Simulation summary

Formula	Space group	Case	Theory	Remark	Result	expt.
GaPS2Te2	C2	-	PBE+D3(BJ)	-	calculated minimum direct band gap 0.186 eV	-
tetragonal Sc$_2$ZnSn	P4/mmm	-	DFT (PBEsol)	-	mass density 5.726 g/cc; average nearest-neighbour interatomic distance 2.922 Å; a 3.430 Å; c 6.753 Å; mean bond length between the Sn site and its 14 nearest neighbours 3.192 Å	-
CeRhCd2In3	P-4m2	-	DFT (PBE)	doubtful	N(E) within ~0.2 eV of E$_F$ 1.144 states/eV per atom; spin polarisation in the vicinity of the Fermi level 57.22 %	-
monoclinic MgZn$_3$O$_4$	Pm	-	LDA+U	-	calculated electronic band gap 1.8 eV	MgZn3O4 (alloy, P63mc): band gap = 3.83 eV (film, optical absorption)
orthorhombic WRuIr$_2$O$_8$	Cmmm	-3% (100) biaxial strain	DFT (PBE)	-	a 6.614 Å; length of lattice vector b 6.442 Å; c 6.004 Å; mass density 10.35 g/cc; average nearest-neighbour interatomic distance 1.942 Å; min. Ir–1NN distance 1.943 Å	-
tetragonal VTaO$_4$	P-4m2	-	DFT (PBEsol)	-	heat of formation -2.5 eV atom⁻¹	-
trigonal VW$_2$CN$_2$	P3m1	-	DFT (PBEsol)	-	mean atomic volume 10 Å³/atom	-
orthorhombic Li$_8$BaSrB$_4$O$_{12}$	Cmmm	-	DFT (PBE)	-	orientationally averaged effective hole mass (harmonic average) 2.371 mₑ	-
monoclinic Ag$_{10}$Cu$_2$Sn$_3$Sb	Pm	-0.8% uniaxial strain parallel to [010]	r2SCAN meta-GGA	-	a 6.042 Å; length of lattice vector b 4.670 Å; c 10.31 Å; mass density 9.611 g/cc; average nearest-neighbour interatomic distance 2.867 Å; min. Sn–1NN distance 2.821 Å	-
orthorhombic SnGeO$_4$	Pmn2$_1$	-	DFT (PBE)	-	effective mass of electrons 0.17 mₑ	-
orthorhombic Ag$_5$CuSn$_2$	Pmm2	+2.25% [010]/[100] shear strain	PBE+D3	-	N(E) within ~0.2 eV of E$_F$ 0.286 states/eV per atom	-
TiO2	P3121	-	revPBE	-	calculated minimum direct band gap 3.469 eV	TiO2 (anatase, I41/amd): smallest direct gap = 3.5 eV
trigonal Sn$_4$SSe$_7$	P3m1	in the Mo$_4$SSe$_7$ lattice	PBE+D3(BJ)	doubtful	N(E) within ~0.4 eV of E$_F$ 0.635 states/eV per atom	-
W2S3Se	-	sheet, +2% biaxial strain in its plane	optB88-vdW	doubtful	E$_{vac}$ − E$_{VBM}$ 5.9 eV	-
marcasite-type FeP2	Pnnm	+4.5% biaxial strain in the (001) plane	GW (G0W0 from PBE)	-	calculated minimum direct band gap 0.837 eV	-
trigonal Mo$_3$TiS$_5$Se$_3$	P3m1	-	rVV10	-	heat of formation -0.8 eV atom⁻¹	-
cubic VGe$_3$	Pm-3n	+0.75% uniaxial strain parallel to [111]	CHGNet 0.3.0 (machine-learned potential)	-	mean atomic volume 16 Å³/atom	-
CoNi7Al8	Pmmm	+1% biaxial strain in the (001) plane	DFT (PBEsol)	-	N(E) within ~0.4 eV of E$_F$ 0.482 states/eV per atom; spin polarisation in the vicinity of the Fermi level -2.79 %; largest single-site spin moment (m$_{max}$) 0.427 Bohr magnetons	-
rhombohedral ZrSi$_4$C$_3$Ge$_2$	R3m	-	r2SCAN+rVV10	-	N(E) within ~0.2 eV of E$_F$ 0.275 states/eV per atom	-
trigonal CdMgSSe	P3m1	-	DFT (PBE)	-	calculated electronic band gap 1.6 eV	-
cubic HfAl$_3$	Pm-3m	in the HfRh$_3$ lattice	DFT-LDA	-	N(E) within ~0.2 eV of E$_F$ 0.402 states/eV per atom	-
trigonal PbHgSe$_2$	P3m1	-	r2SCAN meta-GGA	-	heat of formation -0.3 eV atom⁻¹	-
LaNbO4	I41/a	-	MACE-MPA-0 (machine-learned potential)	-	mean atomic volume 15 Å³/atom	LaNbO4 (C2/c): volume = 13.95 Å³/atom (diffraction)
monoclinic SnSi$_7$	Cm	+4.5% uniaxial strain parallel to [100]	DFT (PBEsol)	-	strain energy 17.33 meV atom⁻¹; σ (uniaxial, tension positive) 5.674 GPa	-